First-principles data

| Crystal | Symmetry | System | Functional | Remark | Result | measured |
|---|---|---|---|---|---|---|
| NbW$_2$S$_6$ | Cm | 2D form, 1L nanosheet | DFT (LDA) | - | DOS within ~0.2 eV of E$_F$ 0.343 states/eV per atom | - |
| α-CuInSe$_2$(110) | - | 6.1 Å slab | DFT-PBEsol | - | E$_{vac}$ − E$_{VBM}$ 5.17 eV | CuInSe2 (I-42d): ionisation energy 5.65 eV (single crystal, (011) face, photoelectron spectroscopy) |
| AuCuO | Cmme | neutral native Cu interstitial, periodic cell with 24 atoms | PBEsol+U | - | calculated largest spacing between adjacent energy levels near the Fermi level 0.470 eV; calculated energy separation between the highest filled and lowest empty states 0.000 eV | - |
| GaS | P63mc | sheet, 2 layers | PBE0@PBE | - | E$_{vac}$ − E$_{CBM}$ 3.34 eV | - |
| SnGe$_2$SiO$_8$ | C2/m | - | DFT-PBEsol | - | lattice parameter along the a axis 8.794 angstrom; lattice parameter b 5.870 angstrom; unit-cell edge length c 4.483 angstrom | - |
| Cd$_2$YBiO$_4$Br$_2$ | Pm | S substitutional on Br (2-fold site), dopant: S, 25% | DFT-PBE | - | net spin magnetization integrated over the cell 1 Bohr magnetons; largest atomic spin magnetic moment 0.292 Bohr magnetons | - |
| tistarite (Ti$_2$O$_3$) | - | (10$\bar{1}$1) surface plane, 8.3 Å slab | DFT-PBEsol | - | WF 3.54 eV | Ti2O3 (R-3c): work function 3.9 eV (single crystal, (10-12) face, UHV cleaved) |
| Ta(111) | Im$\bar{3}$m | 10.5 Å slab | DFT-PBE | - | DOS within ~0.2 eV of E$_F$ 1.159 states/eV per atom | - |
| AlHfN$_2$F(11$\bar{2}$0) | P$\bar{6}$m2 | 11.6 Å slab | DFT-PBE | - | ⟨d$_{NN}$⟩ 1.876 angstrom; geometric slab thickness excluding atomic radii 12.78 angstrom; shortest interatomic contact 1.738 angstrom | - |
| CsNaPdI2Br4 | I-4m2 | - | DFT-r2SCAN | - | effective mass of electrons 0.18 m0 | - |
| Ti | Fm-3m | (110) surface, 14.3 Å film | MACE-MPA-0 (machine-learned potential) | - | surface energy σ 1.88 J/m2 | Ti (phase not stated): mean surface energy 1.7 J/m² (high temperature, printed temperature unit doubtful) |
| LaLu$_3$N$_4$ | Pm$\bar{3}$m | - | DFT (LDA) | - | maximum phonon frequency at Γ (simulation cell) 474.8 cm-1 | - |
| Ba$_2$SrCaTi$_4$O$_{12}$ | I4/mmm | - | DFT-PBE | doubtful: it includes the strain energy of another functional's geometry | E$_{form}$ -3.08 eV/atom | - |
| SnGeS4 | - | sheet | DFT-PBEsol | - | E$_{vac}$ − E$_{CBM}$ 5.51 eV | - |
| NiAg$_2$Al$_3$ | P4/mmm | neutral antisite Ag on the Ni sublattice, periodic cell with 24 atoms | DFT-PBE | - | DOS within ~0.4 eV of E$_F$ 0.304 states/eV per atom | - |
| ordered Nb$_{0.25}$Ta$_{0.75}$Se$_2$ | C2/m | - | PET-OMat-S (machine-learned potential) | - | θ$_D$ from the mean sound velocity 303.1 K | - |
| wurtzite ZnS(10$\bar{1}$0) | - | 9.8 Å slab | DFT-PBEsol | - | E$_{vac}$ − E$_{VBM}$ 5.97 eV | ZnS (phase not stated): ionisation energy 7.5 eV |
| In$_3$GaN$_3$As | P3m1 | neutral N-site vacancy (next to 4 In), periodic cell with 32 atoms | HSEsol | doubtful: the moment doesn't fit the electron count, so bands are partly filled on this k-mesh | calculated energy separation between the highest filled and lowest empty states 0.000 eV; net spin magnetization integrated over the cell 0.511 Bohr magnetons; largest atomic spin magnetic moment 0.088 Bohr magnetons | - |
| ordered Hf$_{0.4}$Ti$_{0.6}$N | C2/m | C substitutional on N (site 1 of 3), on 1 of 15 sublattice sites | MACE-MPA-0 (machine-learned potential) | - | energy of substitution 1.42 eV | - |
| MoSiC$_2$ | R3m | Ga substitutional on Si, on 1 of 7 sublattice sites | DFT-PBEsol | - | DOS within ~0.4 eV of E$_F$ 0.429 states/eV per atom | - |
| ordered Ga$_{0.25}$Al$_{0.75}$Sb(11$\bar{2}$0) | R3m | 11.0 Å slab | DFT-PBE | - | surface energy σ 0.51 J/m2 | - |
| Sr$_2$ZrTiO$_6$(100) | I4/m | 11.2 Å slab | DFT-PBEsol | - | surface energy σ 1.10 J/m2 | - |
| Hf2S3Se | Cm | sheet, 2 layers | PBE+D3(BJ) | - | E$_{vac}$ − E$_{CBM}$ 5.19 eV | - |
| NaInS$_2$ | R$\bar{3}$m | - | DFT-PBEsol | - | calculated energy gap 1.79 eV | band gap 2.3 eV |